At the OFR2 level, 9R Cu shows a computed band-gap energy of 0.00 eV. When Cu (phase not stated) is measured, the band gap is 0 eV (a metal, no gap). According to PBEsol+DMFT, a (11-20) slab of ordered LaNiAs0.5P0.5 [P-6m2, #187] (4.1 Å thick layer) has a computed band-gap energy of 0.28 eV. At the HSE06 level, a film with its surfaces parallel to the (010) planes of indium germanide In5Ge (~8 Å thick, outermost In replaced by Al) shows a computed band-gap energy of 0.00 eV. According to HSE03, the (001) surface of TiMoSi4 [C2/m] (21.2 Å film) has a computed band-gap energy of 0.00 eV. According to rVV10, a sheet of MoSn4S10 [C2/m] (1 layer) has a computed band-gap energy of 0.00 eV. At the TASK level, the sodium beryllium antimonide NaBeSb [P63/mmc, #194] shows a computed band-gap energy of 1.75 eV. According to r2SCAN+rVV10, Sr3SiO [Pnma] has a computed band-gap energy of 0.50 eV. Experiment gives Sr3SiO (Pnma) an optical gap of 0.84 eV (from a Tauc plot for a direct gap, at room temperature, by diffuse reflectance, on a pressed powder). At the HISS level, Mg2Cd3S2Se3 [Cm] shows a computed band-gap energy of 2.54 eV. At the HSE06 level, a (010) slab of iron boride Fe3B [Pnma, #62] (13.0 Å thick layer) shows a computed band-gap energy of 0.00 eV. According to HSE12, a (11-20) slab of ZnCaPH [R-3m, #166] (9.9 Å thick layer) has a computed band-gap energy of 2.13 eV. At the HSE06 level, HfCu2Se2Te [C2/m, #12] shows a computed band-gap energy of 0.95 eV. According to HSE06, the (110) surface of TiO2-II [Pbcn] (7.0 Å film) has a computed band-gap energy of 4.56 eV. In the lab, TiO2 (Pbcn) shows a band gap of 3.18 eV (powder, nanostructure, valence-loss EELS and UV-VIS diffuse reflectance).